First-principles data

compound	symmetry	observed	method	result
MnIrSi	P-62m	-	r2SCAN	formation energy -0.7 eV/atom
KLuO2	P63/mmc, no. 194	-	HSE06	theoretical band gap 5.4 eV
ZnGeI4	Pm	-	r2SCAN+D4	theoretical excess of a free layer's least direct gap over its band gap 0.00 eV; depth of a free layer's highest filled level below the vacuum's 6.19 eV; step in the vacuum level across a free layer 0.39 eV; theoretical excess of a free layer's band gap over the crystal's 0.22 eV; net moment of a free layer 0 μB per nm²
NbVO2	R-3m	-	PBE	shear modulus 143 GPa; Young's modulus 358 GPa
BaAgP	P63/mmc	-	HSE06	theoretical band gap 0.8 eV
Gd2Zn2O2S3	I-4m2, no. 119	-	PBE	volume 18 Å³/atom
K4MnO3I2	C2/m, no. 12	-	r2SCAN+rVV10	net magnetic moment 0.0 μB/atom
Rb2Co2O5	C2, no. 5	-	r2SCAN+U	largest atomic moment 2.75 μB; magnetisation 0.00 T; lead of parallel spins over the best other order -451 meV per magnetic atom
NaBiTi2O6	R3	Na0.5Bi0.5TiO3 (alloy, R3c): optical gap 3.03 eV (ceramic, direct-gap Tauc plot, UV-visible Tauc plot)	HSE06	theoretical band gap 4.0 eV
LaScIr	P4/nmm, no. 129	-	PBE	volume 24 Å³/atom
LuOF	Pnma, no. 62	-	HSE06	net magnetic moment 0.0 μB/atom
KCr2F6	I-4m2, no. 119	-	r2SCAN+U	density 3.33 g/cm³
LaFePd4	Cmmm	-	PBE	largest atomic moment 3.11 μB; magnetisation 0.38 T; size of the spin polarisation at Fermi level 52 %; lead of parallel spins over the best other order 36 meV per magnetic atom
BaCuGa3N4	Cm, no. 8	-	HSE06	theoretical band gap 1.3 eV
La2Ru2Be3	P-3m1, no. 164	-	r2SCAN+rVV10	volume 19 Å³/atom
LiAgTa2O6	I4/mmm, no. 139	-	r2SCAN	net magnetic moment 0.0 μB/atom
Mn2FeSbO6	R3, no. 146	Mn2FeSbO6 (ilmenite-type, Fe/Sb disordered, R-3): saturation moment per atom 0.435 μB (ceramic, 10 K, SQUID magnetometry)	r2SCAN+U	largest atomic moment 4.17 μB; magnetisation 0.51 T; lead of parallel spins over the best other order -99 meV per magnetic atom
CuNi2O3	C2/m, no. 12	-	r2SCAN+U	theoretical least direct gap 1.48 eV
Si3AsP2	P-62m, no. 189	-	r2SCAN+rVV10	volume 23 Å³/atom
K2MoTeF5	P-1, no. 2	-	r2SCAN+U	theoretical least direct gap 0.50 eV
Au3IBr	Cmcm	-	r2SCAN	density 8.71 g/cm³; energy above competing phases 40 meV/atom; cohesive energy 2.63 eV/atom
SrLaMnO4	I4mm, no. 107	-	r2SCAN	density 6.10 g/cm³; energy above competing phases 3 meV/atom; cohesive energy 5.92 eV/atom; states at Fermi level 0.14 per eV per atom
Na3MnO4	Pmn21, no. 31	-	r2SCAN+U	mass that the first step gives off as O2 4.3 %
BaMn2P2	I4/mmm	ordered moment 4.2 μB (for Mn, give or take 0.1, at a low temperature)	r2SCAN+rVV10	largest atomic moment 3.66 μB; magnetisation 0.00 T; lead of parallel spins over the best other order -504 meV per magnetic atom